Simulation summary

C14 Laves phase TiFe2 (No. 194)
functional: PET-OMat-S (machine-learned potential)
volume: 12.7 Å³/atom
experiment: volume = 13.00 Å³/atom (diffraction)